Simulation summary

- TiMoRuPt in Ama2: HSE06 hybrid DFT average DOS within approximately ±0.2 eV of the Fermi level 0.603 states/eV per atom
- Na2ThPbSeS3 in Pm: r2SCAN+SOC mean atomic volume 26 Å³/atom
- IrCuIn2 in Pmmm: SOGGA mean atomic volume 16 Å³/atom
- ordered In0.2Al0.8P0.2As0.8 in R3m, +2% biaxial strain in the (0001) plane: r2SCAN meta-GGA strain perpendicular to the (0001) plane -0.970 %
- Sr2GaO4 in I4/mmm: SevenNet-0 (machine-learned potential) lowest Γ-point phonon frequency excluding acoustic modes (imaginary reported as negative) 97.32 cm-1
- RbSr2Ca3 in P4/mmm: PET-MAD-S 1.6 (machine-learned potential) (remark: without LO-TO splitting) top zone-centre optical mode 135 cm-1
- Mg6ZnS2Se5 in R3m: r2SCAN meta-GGA calculated band gap 2.6 eV
- CdHg2ZnTe4 in P-4m2, +2% biaxial strain in the (110) plane: B1WC calculated band gap 0.5 eV
- TlBiF6 in R-3m: DFT (PBEsol) mean atomic volume 18 Å³/atom
- Hf3MoRu2 in P4/mmm: LAK average DOS within approximately ±0.2 eV of the Fermi level 0.635 states/eV per atom
- A15 Cr3Pt in Pm-3n, at 6 GPa: optB86b-vdW average DOS within approximately ±0.2 eV of the Fermi level 1.486 states/eV per atom
- SnTiO3 in P21/m, +1.2% biaxial strain in the (010) plane: r2SCAN+rVV10 largest Sn–ligand distance in the first coordination shell 2.239 Å, strain perpendicular to the (010) plane -0.546 %
- LiTiPtGa in F-43m: DFT (PBEsol) lowest Γ-point phonon frequency excluding acoustic modes (imaginary reported as negative) 177.3 cm-1, orientationally averaged electronic relative permittivity εr,∞ 20.19, n_avg (long-wavelength limit, mean over directions) 4.493, optical birefringence (extraordinary minus ordinary) 0.000
- GeBi4Te7 in P-3m1, -1.6% uniaxial strain along [11-20]: GFN1-xTB (tight binding) lowest Γ-point phonon frequency excluding acoustic modes (imaginary reported as negative) -151.9 cm-1
- MnRuAuAl in F-43m: mBEEF formation enthalpy -0.5 eV per atom
- Cs2ScInTe4 in C2: DFT (PBEsol) formation enthalpy -0.9 eV per atom
- ZrMoZn4 in F-43m, +1% biaxial strain in the (111) plane: r2SCAN meta-GGA unit-cell edge length a 7.136 Å, density 8.205 g/cc, mean nearest-neighbor separation 2.644 Å, shortest Zn nearest-neighbour distance 2.495 Å, largest Zn–ligand distance in the first coordination shell 2.554 Å, strain perpendicular to the (111) plane -0.653 %
- ZrCuSn in P63mc, +0.5% biaxial strain in the (0001) plane: DFT (PBEsol) lowest Γ-point phonon frequency excluding acoustic modes (imaginary reported as negative) 91.01 cm-1
- YPd in Cmcm, +2.4% uniaxial strain along [010]: vdW-DF (remark: doubtful) E_strain 3.211 meV per atom
- TiRh3In2 in P4/mmm: TM average DOS within approximately ±0.2 eV of the Fermi level 0.475 states/eV per atom
- RhNbO4 in I41md: DFT-LDA calculated band gap 0.8 eV
- Au5Tl in Cmmm: PET-OMat-S (machine-learned potential) (remark: doubtful: it relaxed to a cell whose proportions differ from the given one's by over 8%; without LO-TO splitting) top zone-centre optical mode 117 cm-1
- Mg3Hg3Se5Te in P3m1, on the lattice of Cd3Hg3Se5Te: PET-OMAD-S (machine-learned potential) (remark: without LO-TO splitting) top zone-centre optical mode 275 cm-1
- Hf2GaO in R3m: r2SCAN+D3(BJ)-ATM mean atomic volume 15 Å³/atom
- MoNi4 in I4/m, -3% biaxial strain in the (001) plane: SevenNet-0 (machine-learned potential) mean atomic volume 12 Å³/atom; vs experimental value: unstrained MoNi4 (I4/m): volume = 11.66 Å³/atom (diffraction)
- ordered In0.25Al0.75Sb in I-42m: PET-OMAD-S (machine-learned potential) mean atomic volume 30 Å³/atom
- ordered GaTe0.5Se0.5 in R3m, +3% biaxial strain in the (0001) plane, other dimensions held: SCAN calculated band gap 0.6 eV; vs experimental value: GaTe0.5Se0.5 (alloy, monoclinic, C2/m): band gap = 1.8 eV (nanostructure, photoluminescence)
- Sc2SnSi3O11 in P1: r2SCAN+rVV10 effective mass of electrons 0.77 m_0
- AlHfBi in P4/nmm: vdW-DF2 average DOS within approximately ±0.2 eV of the Fermi level 0.379 states/eV per atom
- Ba4PbO5 in I4: DFT (PBEsol) (remark: without LO-TO splitting) top zone-centre optical mode 375 cm-1
- LaSnN2I in P21/m, at 2 GPa: HSE06 hybrid DFT (remark: without LO-TO splitting) top zone-centre optical mode 699 cm-1
- FeS in P4/nmm: HISS average DOS within approximately ±0.2 eV of the Fermi level 0.297 states/eV per atom, average electron speed at the Fermi level 4.816 10⁵ m/s